Simulation summary

formula  space group  system  experimental value  method  remark  result
BrI₅K₂Si  I4mm  -  -  B3LYP  -  calculated smallest direct gap 1.228 eV
MgZnSe2  Cm  -  -  HSE06@PBE  -  calculated smallest direct gap 2.940 eV
Ag₂O₄Zn  I4₁/amd  -  -  MACE-MPA-0 (machine-learned potential)  -  formation energy -0.47 eV/atom
O₄TiW  Cmmm  sheared by +4.5% between the [010] and [100] axes  -  r2SCAN+D3(BJ)-ATM  -  density of states within about 0.2 eV of the Fermi level 0.579 states/eV per atom
AuCoSn₄  C2/m  -  -  LDA  -  density of states within about 0.2 eV of the Fermi level 0.636 states/eV per atom; spin polarisation near the Fermi level -6.71 %; largest spin moment on one atom 0.450 μB
As₂BIn  P4̄m2  biaxially strained by +1.5% in the (001) plane  -  PBEsol+D3(BJ)  -  volume 19.8 Å³/atom
SnBiSbTe4  I-4m2  -  -  PET-OMAD-S (machine-learned potential)  -  lowest optical phonon at the zone centre (negative if imaginary) -56.16 cm⁻¹
AsCo₂KSb  I4mm  -1.5% uniaxial strain parallel to [001]  -  PBEsol  -  calculated band gap 0.00 eV
ordered Cd₀.₅Hg₀.₅S₀.₂₅Te₀.₇₅  Pm  biaxially strained by +2.4% in the (100) plane  -  PET-OMAD-S+D3(BJ) (machine-learned potential)  -  energy relative to the unstrained cell 3.588 meV/atom; mean in-plane stress, positive in tension 0.751 GPa
CaMnSSe  Cm  -  -  AM05  -  magnetic moment 0.00 μB/atom
zinc-blende cadmium selenide  F4̄3m  -  CdSe (P63mc): bulk modulus = 55 GPa  PET-OMAD-S+D3(BJ) (machine-learned potential)  -  bulk modulus 56 GPa
vanadium disulfide (VS₂)  -  freestanding sheet  -  MACE-MPA-0 (machine-learned potential)  without LO-TO splitting  highest zone-center phonon 375 cm-1
ordered SnS₁.₅Se₀.₅  Cm  biaxially strained by +1.2% in the (100) plane  -  PBE+D3(BJ)  -  longest distance from Sn to its first shell of neighbours 2.718 Å; strain normal to the (100) plane -1.056 %
S₂Se₂SnTi  P2/m  -  -  PBE+D3(BJ)  -  density of states within about 0.2 eV of the Fermi level 0.252 states/eV per atom
AuIrMn₆  P6̄m2  -  -  PW91  -  volume 12.1 Å³/atom
rutile titania  P4₂/mnm  +2% uniaxial strain parallel to [001]  unstrained TiO2 (P42/mnm): volume = 10.41 Å³/atom (diffraction)  r2SCAN  -  volume 10.5 Å³/atom
CuInSSe  Cc  -  -  PBE+U  -  volume 23.7 Å³/atom
CdMg3O4  Pm  -  -  MACE-MPA-0 (machine-learned potential)  -  shear modulus (Hill average) 35.37 GPa; Young's modulus (Hill average) 94.64 GPa
HfO₄W  Cmmm  P = 8 GPa  -  PBEsol  -  density of states within about 0.2 eV of the Fermi level 0.668 states/eV per atom
Nb6BiSb  Pm-3  -1% biaxial strain in the (001) plane  -  PET-OMAD-S (machine-learned potential)  -  volume 18.1 Å³/atom
ordered Ge₁.₅Sn₁.₅N₄  Cc  -  -  r2SCAN  -  electron effective mass 0.19 m_e
AgCoSn₂  Pmn2₁  -  -  PBEsol  -  density of states within about 0.2 eV of the Fermi level 0.440 states/eV per atom
Cs6PAs  P-6m2  -  -  LDA  doubtful: it includes the strain energy of another functional's geometry  formation energy -0.27 eV/atom
ordered Mg₀.₅Cd₀.₅Te  P3m1  P = 2 GPa  -  HSE06@PBE  -  calculated band gap 2.28 eV